Simulation summary

crystal, space group, functional, remark, result, measured
AuIn₂, Fm3̄m, vdW-DF-cx, -, a-axis length 6.564 Å, a = 6.487 Å (4.2 K)
α-cesium lead chloride, -, HSE06, -, computed band gap Eg 2.86 eV, -
sodium indate (NaInO₂), R3̄m, r2SCANh, -, a-axis length 3.230 Å; length of lattice vector c 16.269 Å, "a = 3.235, c = 16.35 Å (CsCl2I type)"
cubic aluminum phosphide, -, LDA, -, elastic stiffness c33 132 GPa; elastic stiffness c44 61.5 GPa; elastic stiffness c66 61.5 GPa, -
SrFe2As2, I4/mmm, revPBE, "the same as without the splitting, since it is a metal in revPBE", frequency of the highest optical mode at Γ with LO–TO splitting 263 cm^-1, -
potassium ferrite (KFeO₂), Pbca, PBE+U, -, computed band gap Eg 2.96 eV, -
BaMn2Sb2, I4/mmm, optB88-vdW, -, mean atomic volume 26.8 Å³/atom, -
Li₂ZnGe, F4̄3m, PBE+D3, -, mean atomic volume 13.6 Å³/atom, volume 14.28 Å³/atom (diffraction)